Simulation summary

When TaVO5 (Pmn2_1, No. 31) is calculated with SCAN, the ΔH_f is -2.8 eV per atom. When ZrHfO4 (P-4m2, No. 115) (-2% biaxial strain in the (001) plane) is calculated with GGA-PBEsol, the a-axis lattice constant is 3.498 Å, the unit-cell parameter c is 5.204 Å, the D_calc is 8.704 g/cc, the mean distance to the closest neighbouring atom is 2.047 Å, the minimum first-shell distance around O is 2.041 Å and the longest O–neighbour distance in the first coordination sphere is 2.053 Å. We ran GGA-PBEsol on Li4Fe3CoO8 (R-3m, No. 166) (+1% uniaxial strain along [0001], other dimensions held) (remark: doubtful) and found that its density of electronic states g(E) within roughly 0.4 eV on either side of the Fermi level is 0.479 states/eV per atom. When thortveitite-type In2Ge2O7 (C2/m) (at 6 GPa) is calculated with revPBE, the electron effective mass is 0.23 mₑ. When ZrNbWC3 (P3m1, No. 156) is calculated with MACE-MPA-0 (machine-learned potential), the arithmetic mean of the Voigt and Reuss shear moduli is 164.3 GPa, the E_VRH is 423.4 GPa, the elastic constant C11 is 525.2 GPa, the elastic constant C12 is 198.1 GPa, the elastic constant C13 is 258.1 GPa and the elastic constant C33 is 534.0 GPa. We ran rSCAN on manganese selenide (P6_3/mmc, No. 194) (+1.5% biaxial strain in the (10-10) plane) and found that its magnetic moment is 0.0 μB/atom. When L12-ordered Au3Ag is calculated with r²SCAN, the volume per atom is 17 Å³ per atom. When Sn3C5 (P-43m, No. 215) is calculated with r²SCAN, the ΔH_f is 1.2 eV per atom. We ran PBE+U on LiNi3AlO5 (C2/m, No. 12) and found that its volume per atom is 9 Å³ per atom. We ran GGA-PBEsol on PdRu3Ge4 (Pm, No. 6) and found that its density of electronic states g(E) within roughly 0.2 eV on either side of the Fermi level is 0.474 states/eV per atom. When TaZr2C2Si (P3m1, No. 156) is calculated with PET-OMat-S (machine-learned potential), the ΔH_f is -0.8 eV per atom. When InAlBi2 (R3m, No. 160) (on the lattice of InAlSb2) is calculated with PET-MAD-S 1.6 (machine-learned potential), the arithmetic mean of the Voigt and Reuss shear moduli is 19.89 GPa, the E_VRH is 53.67 GPa, the elastic constant C11 is 89.70 GPa, the elastic constant C12 is 46.03 GPa, the elastic constant C13 is 40.84 GPa and the elastic constant C33 is 98.35 GPa. When In5Sc3N8 (Cmm2) (-0.75% biaxial strain in the (010) plane) is calculated with GGA-PBEsol, the volume per atom is 15 Å³ per atom. We ran GGA-PBEsol on In3GaP4 (R3m, No. 160) and found that its volume per atom is 24 Å³ per atom. When a two-dimensional structure of Sn2VSe6 is calculated with LDA, the density of electronic states g(E) within roughly 0.2 eV on either side of the Fermi level is 0.518 states/eV per atom, the spin polarization around the Fermi energy is 52.81 % and the maximum spin magnetic moment on a single atom is 0.921 μ_B. When CuPt-ordered InGaAs2 (R3m) (+0.5% biaxial strain in the (0001) plane) is calculated with PET-OMAD-S (machine-learned potential), the lowest optical-branch frequency at the BZ center (negative for an imaginary mode) is 44.93 cm⁻¹. When LaIr3Pb2 (P6/mmm, No. 191) is calculated with GGA-PBEsol, the density of electronic states g(E) within roughly 0.2 eV on either side of the Fermi level is 0.533 states/eV per atom. When RuIrNi2Al4 (R-3m, No. 166) is calculated with SevenNet-0 (machine-learned potential), the volume per atom is 13 Å³ per atom. We ran HSE on LaYAl2O6 (I-42m) (-4.5% uniaxial strain along [001]) and found that its calculated E_g^dir is 5.545 eV. We ran rev-vdW-DF2 on TiSnS4 (P-3m1, No. 164) and found that its volume per atom is 21 Å³ per atom. When Pb2SiGe3 (P3m1, No. 156) is calculated with GGA-PBE, the density of electronic states g(E) within roughly 0.2 eV on either side of the Fermi level is 0.145 states/eV per atom. We ran GGA-PBEsol on Ga3Al5N8 (P3m1, No. 156) (P3m1 order with 12% unlike pairs) and found that its volume per atom is 11 Å³ per atom. Measurements on ZrMn2 (P63/mmc) find a formation enthalpy of -66.6 kJ/mol (high-temperature drop calorimetry). We ran GGA-PBE on cubic Laves phase ZrMn2 and found that its ΔH_f is -0.2 eV per atom. When VMo2CrN4 (P-3m1, No. 164) is calculated with GGA-PBE, the density of electronic states g(E) within roughly 0.2 eV on either side of the Fermi level is 0.496 states/eV per atom.